Computed values

Compound & Symmetry & System & Method & Remark & Result & measured \\
\hline
CsBiO$_{2}$ & #15 & - & GGA-PBE & - & ρ$_{calc}$ 5.911 g/cm^3; mean nearest-neighbour distance 2.329 Å; unit-cell parameter a 8.469 Å; unit-cell edge length b 9.774 Å; length of lattice vector c 6.088 Å; angle between the a and c axes of the conventional cell 123.5 ° & - \\
VSnO$_{4}$ & #30 & - & r²SCAN0 & - & calculated E$_{g}$ 3.4 eV & - \\
cubic perovskite PbSnO$_{3}$ & - & under 5 GPa & HSEsol & - & calculated minimum vertical band gap 4.067 eV & PbSnO3 (Fd-3m) at ambient pressure: band gap = 2.8 eV (powder, UV-vis diffuse reflectance) \\
InAl$_{5}$Sb$_{6}$ & #157 & (10-10) biaxial strain, ε = +1.2% & GLLB-SC & doubtful & effective mass of electrons 0.31 m_e & - \\
AlB5N6 & R32 & - & HSE06@PBE & - & calculated minimum vertical band gap 5.217 eV & - \\
SrCaO$_{2}$ & #187 & [1-100] axis strained uniaxially by +2% & WC & doubtful & effective mass of electrons 0.77 m_e & - \\
LiF & - & uniaxial [001] strain of +1%, laterally clamped & PBEsol+D3 & - & strain energy 0.365 meV atom⁻¹; uniaxial stress (tension positive) 1.440 GPa & - \\
MnCoB$_{4}$ & #25 & (001)-plane biaxial strain: +2.4%, cell clamped out of plane & CHGNet 0.3.0 (machine-learned potential) & - & strain energy 12.10 meV atom⁻¹; mean in-plane stress σ$_{∥}$ (positive = tensile) 10.18 GPa & - \\
Ga5AlN6 & P3m1 & -1% biaxial strain in the (0001) plane & GGA-PBEsol & - & volume 11 Å^3/atom & - \\
Ag$_{5}$NiSn$_{2}$ & #25 & under 12 GPa & r2SCAN meta-GGA & - & D(E) averaged from about 0.2 eV below to about 0.2 eV above E$_{F}$ 0.317 states/eV per atom & - \\
Mg$_{3}$Cd$_{2}$Zn$_{3}$O$_{8}$ & #156 & [1-100] axis strained uniaxially by +1.5% & GGA-PBE & - & calculated minimum vertical band gap 0.669 eV & - \\
Ge5Si9 & R3m & -4.5% biaxial strain in the (0001) plane & GGA-PBEsol & - & strain energy 57.61 meV atom⁻¹; mean in-plane stress σ$_{∥}$ (positive = tensile) -10.19 GPa & - \\